* Ba2Se3 (I41md), As substituting for Se (5-fold site), 1 in 18: HSE06 hybrid DFT calculated maximum bandgap in the neighbourhood of the Fermi energy 0.947 eV, calculated HOMO-LUMO energy gap ΔE_HL 0.947 eV, total magnetic moment per cell 1 Bohr magnetons, maximum local spin moment 0.329 Bohr magnetons
* InGa3Sb4 (Pmm2), neutral Ga-on-Sb antisite (next to 4 Ga), 32-atom cell: HSE06 hybrid DFT calculated maximum bandgap in the neighbourhood of the Fermi energy 0.365 eV, calculated HOMO-LUMO energy gap ΔE_HL 0.000 eV; vs experiment: undoped Ga0.75In0.25Sb (alloy, F-43m): band gap = 0.5 eV (polycrystal, 300 K, electrical and optical)
* silver tungstate (Pnnm), Cd on the Ag site (Cd_Ag) (site 3 of 4), sublattice concentration 1/16: HSE06 hybrid DFT (remark: doubtful: it relaxed to a cell whose proportions differ from the given one's by over 8%) calculated maximum bandgap in the neighbourhood of the Fermi energy 3.036 eV, calculated HOMO-LUMO energy gap ΔE_HL 0.000 eV; vs experiment: undoped Ag2WO4 (β): optical gap = 2.93 eV (powder, UV-vis diffuse reflectance)
* TlMo2O2Cl7 (P-1), Sc on the Mo site (Sc_Mo) (5-fold site), sublattice concentration 1/8: HSE06 hybrid DFT calculated maximum bandgap in the neighbourhood of the Fermi energy 1.075 eV, calculated HOMO-LUMO energy gap ΔE_HL 0.107 eV, total magnetic moment per cell 5 Bohr magnetons
* In3Ga3AlAs7 (P1): HSE06 hybrid DFT calculated maximum bandgap in the neighbourhood of the Fermi energy 0.897 eV, calculated HOMO-LUMO energy gap ΔE_HL 0.897 eV
* Cs2MoCl4Br2 (I4/mmm), Ba on the Cs site (Ba_Cs), sublattice concentration 1/8: r2SCAN meta-GGA calculated maximum bandgap in the neighbourhood of the Fermi energy 1.066 eV, calculated HOMO-LUMO energy gap ΔE_HL 0.000 eV
* In4Se3S (Pmm2), Sn substituting for In (site 4 of 4), 1 in 16: HSE06+D3(BJ) (remark: doubtful) calculated maximum bandgap in the neighbourhood of the Fermi energy 0.599 eV
* KNaPdS2 (Cmc21), neutral Na vacancy defect (v_Na), 50 atoms per supercell: HSE06 hybrid DFT calculated maximum bandgap in the neighbourhood of the Fermi energy 2.034 eV, calculated HOMO-LUMO energy gap ΔE_HL 0.000 eV, total magnetic moment per cell 1 Bohr magnetons, maximum local spin moment 0.172 Bohr magnetons
* ordered Hf0.25Zr0.25Ti0.5S2, Sn on the Ti site (Sn_Ti) in a sheet, sublattice concentration 1/6: HISS calculated maximum bandgap in the neighbourhood of the Fermi energy 1.728 eV, calculated HOMO-LUMO energy gap ΔE_HL 1.728 eV
* germanium nitride (I41/amd), Mo on the Ge site (Mo_Ge) (6-fold site), sublattice concentration 1/12: r²SCAN+rVV10 (remark: doubtful) calculated maximum bandgap in the neighbourhood of the Fermi energy 0.357 eV
* MgGa2Te4 (R-3m), neutral antisite Mg on the Te sublattice (Mg_Te) (4-fold site), 28 atoms per supercell: HSE06+D3(BJ) calculated maximum bandgap in the neighbourhood of the Fermi energy 0.461 eV, calculated HOMO-LUMO energy gap ΔE_HL 0.000 eV
* ordered W0.5Mo0.5S1.5Se0.5 (P-1), Ta on the Mo site (Ta_Mo), sublattice concentration 1/4: HSE06+D3(BJ) calculated maximum bandgap in the neighbourhood of the Fermi energy 0.748 eV, calculated HOMO-LUMO energy gap ΔE_HL 0.000 eV
* Cs2PtH4 (P42/mnm): HSE06 hybrid DFT calculated maximum bandgap in the neighbourhood of the Fermi energy 4.387 eV, calculated HOMO-LUMO energy gap ΔE_HL 4.387 eV
* NbCl2BrI (Immm), S on the Cl site (S_Cl), sublattice concentration 1/12: evGW0@r²SCAN calculated maximum bandgap in the neighbourhood of the Fermi energy 1.865 eV, calculated HOMO-LUMO energy gap ΔE_HL 1.865 eV
* InPS2Se2 (P1): DD-RSH-CAM calculated maximum bandgap in the neighbourhood of the Fermi energy 3.562 eV, calculated HOMO-LUMO energy gap ΔE_HL 3.562 eV
* delafossite CuGaO2 (R-3m), Re substituting for Ga, 14.3% Re: HSE06 hybrid DFT (remark: doubtful) calculated maximum bandgap in the neighbourhood of the Fermi energy 0.959 eV, total magnetic moment per cell 2 Bohr magnetons; vs experiment: undoped CuGaO2 (R-3m): band gap = 2.55 eV (powder, optical absorption)
* CsK2Au3Sb2 (R-3m), Ba substituting for Cs, 1 in 4: r2SCAN meta-GGA calculated maximum bandgap in the neighbourhood of the Fermi energy 0.822 eV, calculated HOMO-LUMO energy gap ΔE_HL 0.000 eV
* Zr2Sn3S5Se5 (P3m1): HSE06+D3(BJ) calculated maximum bandgap in the neighbourhood of the Fermi energy 1.102 eV, calculated HOMO-LUMO energy gap ΔE_HL 1.102 eV
* FrSrF3 (Pm-3m), neutral Sr vacancy defect (v_Sr), 35 atoms per supercell: DFT (PBEsol) calculated maximum bandgap in the neighbourhood of the Fermi energy 6.018 eV, calculated HOMO-LUMO energy gap ΔE_HL 0.000 eV
* rock-salt aluminum nitride, As on the Al site (As_Al), sublattice concentration 1/27: OFR2 calculated maximum bandgap in the neighbourhood of the Fermi energy 3.553 eV, calculated HOMO-LUMO energy gap ΔE_HL 3.553 eV; vs experiment: undoped AlN (P63mc): band gap = 6.19 eV (7 K)
* trirutile-type MgBi2O6, Nb on the Mg site (Nb_Mg), sublattice concentration 1/4: HSEsol calculated maximum bandgap in the neighbourhood of the Fermi energy 0.275 eV, calculated HOMO-LUMO energy gap ΔE_HL 0.000 eV; vs experiment: undoped MgBi2O6 (trirutile, P42/mnm): band gap = 1.66 eV (powder, UV-Vis diffuse reflectance)
* 2H-SiC (P63mc), Au substituting for Si, 1 in 36: r²SCAN+D3(BJ) calculated maximum bandgap in the neighbourhood of the Fermi energy 1.153 eV, calculated HOMO-LUMO energy gap ΔE_HL 0.000 eV; vs experiment: undoped SiC (2H, P63mc): band gap = 3.3 eV (298 K, indirect, approximate)
* LiNiF3 (R-3): BEEF-vdW calculated maximum bandgap in the neighbourhood of the Fermi energy 1.927 eV, calculated HOMO-LUMO energy gap ΔE_HL 1.927 eV
* CdSnO2 (P21/m), Tl on the Sn site (Tl_Sn) (site 1 of 2), sublattice concentration 1/8: r²SCAN+rVV10 calculated maximum bandgap in the neighbourhood of the Fermi energy 0.979 eV, calculated HOMO-LUMO energy gap ΔE_HL 0.000 eV
* vysotskite (palladium sulfide), In on the Pd site (In_Pd) (site 2 of 3), sublattice concentration 1/16: HSE06 hybrid DFT calculated maximum bandgap in the neighbourhood of the Fermi energy 0.889 eV, calculated HOMO-LUMO energy gap ΔE_HL 0.000 eV; vs experiment: undoped PdS (P42/m): optical gap = 1.6 eV (at an unstated temperature)
* ordered Sn0.25Ge0.25Si0.5Se2 (C2), neutral Se vacancy defect (v_Se) (site 3 of 4), 48 atoms per supercell: r2SCAN meta-GGA calculated maximum bandgap in the neighbourhood of the Fermi energy 1.720 eV, calculated HOMO-LUMO energy gap ΔE_HL 1.720 eV
* Sr2MgS3 (P-3m1): WC calculated maximum bandgap in the neighbourhood of the Fermi energy 2.407 eV, calculated HOMO-LUMO energy gap ΔE_HL 2.407 eV
* wurtzite-derived beryllium silicon nitride, vanadium on the Si site, sublattice concentration 1/8: HSE06 hybrid DFT calculated maximum bandgap in the neighbourhood of the Fermi energy 2.831 eV, calculated HOMO-LUMO energy gap ΔE_HL 2.831 eV, total magnetic moment per cell 1 Bohr magnetons, maximum local spin moment 0.817 Bohr magnetons
* pyrite-type zinc peroxide, Mg on the Zn site (Mg_Zn), x_Mg = 12.5%: GW (G0W0@r²SCAN) calculated maximum bandgap in the neighbourhood of the Fermi energy 5.284 eV, calculated HOMO-LUMO energy gap ΔE_HL 5.284 eV; vs experiment: ZnO2 (Pa-3): band gap = 4.5 eV (nanostructure, optical measurement)
* rhombohedral barium titanate (R3m), Y on the Ba site (Y_Ba), sublattice concentration 1/7: HSE06 hybrid DFT calculated maximum bandgap in the neighbourhood of the Fermi energy 3.484 eV, calculated HOMO-LUMO energy gap ΔE_HL 0.000 eV; vs experiment: undoped BaTiO3 (P4mm): band gap = 3.55 eV (polycrystal, optical band gap)
* Hf2PtS6 (P-3m1), neutral Hf vacancy, 36-atom cell: DSH calculated maximum bandgap in the neighbourhood of the Fermi energy 0.423 eV, calculated HOMO-LUMO energy gap ΔE_HL 0.000 eV
* ordered AlP0.25As0.25Sb0.5 (R3m), neutral Al vacancy defect (v_Al) (next to 1 P and 3 Sb), 32 atoms per supercell: r2SCAN meta-GGA calculated maximum bandgap in the neighbourhood of the Fermi energy 0.351 eV, calculated HOMO-LUMO energy gap ΔE_HL 0.000 eV